Simulation summary

Task: estimate the PBE+D3(BJ) result for zinc-blende GaAs (space group F-43m) (+2% uniaxial strain along [110]).
Answer: V/N 23.1 A^3/atom
In experiments on unstrained GaAs (F-43m), the volume is 22.59 Å³/atom (diffraction).

Task: estimate the HSE06@PBE result for Mg2ZnO3 (space group P-6m2) (-0.5% biaxial strain in the (0001) plane).
Answer: calculated VBM–CBM gap 3.75 eV

Task: estimate the PBEsol result for BaSrSnZrO6 (space group Pmmm) (remark: doubtful).
Answer: reciprocal of the direction-averaged inverse hole effective mass 1.156 m_e

Q: What does SevenNet-l3i5 (machine-learned potential) give for Fe3AlO6 (space group R3) (+1.6% uniaxial strain along [0001])?
A: The V/N is 10.2 A^3/atom.

Q: What does PET-OMat-S+D3(BJ) (machine-learned potential) give for BaNb2P2O11 (space group R-3m)?
A: The Hill shear modulus is 49.45 GPa, the E_Hill is 123.0 GPa, the elastic stiffness c11 is 185.5 GPa, the elastic stiffness c12 is 68.72 GPa, the elastic stiffness c13 is 40.82 GPa and the elastic stiffness c33 is 96.36 GPa.

Task: estimate the LAK result for rh-In2O3 (+2.4% biaxial strain in the (0001) plane).
Answer: average electron effective mass 0.18 m_e
Measurements on unstrained In2O3 (cubic, Ia-3) find an electron mass of 0.3 m_e.

Task: estimate the SevenNet-0 (machine-learned potential) result for CoNi2Al6 (space group I4/mmm) (remark: without LO-TO splitting).
Answer: highest Γ-point phonon frequency 310 cm^-1

Q: What does SCAN give for LaScB2Se6 (space group R-3)?
A: The reciprocal of the direction-averaged inverse hole effective mass is 0.561 m_e.